According to HSE06, monoclinic CuF2 [#14] has a Cu spin moment of 0.82 μB. In the lab, it shows an ordered moment of 0.75 μB (monoclinic distorted rutile, for Cu, neutron powder diffraction).
According to PBEsol, triclinic CuWO4 has a Cu spin moment of 0.55 μB. Experiment gives CuWO4 (P-1) an ordered moment of 0.67 μB (for Cu).
According to PBE, monoclinic CuHg(SeO3)2 [#14] (remark: it relaxed far from the starting structure) has a Cu spin moment of 0.58 μB.
According to AM05, trippkeite (CuAs2O4) has a Cu spin moment of 0.59 μB.
According to r²SCAN+U, perovskite KCuF3 [#140] has a Cu spin moment of 0.79 μB. In the lab, it shows an ordered moment of 0.54 μB (tetragonal polytype, I4/mcm, for Cu).
At the PBE level, tenorite (CuO) shows a Cu spin moment of 0.00 μB. In experiments on it, the ordered moment is 0.6 μB (for Cu, approximate).
According to PBEsol, inverse spinel CuFe2O4 [Imma] has a Cu spin moment of 0.42 μB and a Fe spin moment of 3.30 μB.
According to HSE06, T′-Nd2CuO4 [#139] (remark: 4f moments left out) has a Cu spin moment of 0.66 μB. When it is measured, the ordered moment is 0.46 μB (for Cu, neutron scattering).